Crystal; Symmetry; System; Theory; Remark; Result; experimental value
trigonal PdNiSn2; P-3m1, no. 164; -; SevenNet-0 (machine-learned potential); -; atomic volume 19 Å³/atom; -
hexagonal Ta3AlC2; P6_3/mmc, no. 194; +3.6% biaxial strain in (0001), no Poisson relaxation; LAK; -; average DOS within approximately ±0.4 eV of the Fermi level 0.257 states/eV per atom; -
Hf2TaNbC4; Imm2; -; PBEsol; doubtful: it includes the strain energy of another functional's geometry; energy relative to the P4/mmm ordering 0.867 meV/atom; -
tetragonal SiPb; I-4m2, no. 119; -; PW91; -; atomic volume 25 Å³/atom; -
tetragonal BiOCl; P4/nmm; -; HSE06; -; theoretical VBM–CBM gap 3.6 eV; band gap = 3.46 eV (at an unstated temperature)
CdTiCl6; -; nanosheet; PBE; -; CBM depth below vacuum 5.9 eV; -
In2SeS; -; sheet, +4% uniaxial strain in its plane, at right angles to a shortest lattice vector; r2SCAN; -; theoretical minimum direct band gap 1.855 eV; -
SiC4; R3m; -; PET-OMat-S (machine-learned potential); -; E_f 0.3 eV per atom; -
rhombohedral In2S3; R-3m, no. 166; using the Sb2S3 cell parameters; PBE+D3(BJ); doubtful; "average high-frequency dielectric constant 8.225; mean long-wavelength refractive index 2.868"; "In2S3 (γ, P-3m1): refractive index = 3.06 (300 K, As-doped); unstrained In2S3 (I41/amd): electronic permittivity = 6.5"
SrZrO3; P4mm; -; PBEsol; -; atomic volume 14 Å³/atom; SrZrO3 (Pnma): volume = 13.79 Å³/atom (diffraction)
wurtzite AlAs; P6_3mc, no. 186; (10-10) plane strained biaxially by -1%; GW (G0W0@PBE); -; theoretical VBM–CBM gap 2.2 eV; unstrained AlAs (F-43m): band gap = 2.16 eV
orthorhombic PbTaGe2; Pmm2, no. 25; -; AM05; -; lowest zone-centre optic mode frequency (negative when imaginary) -81.24 cm^-1; -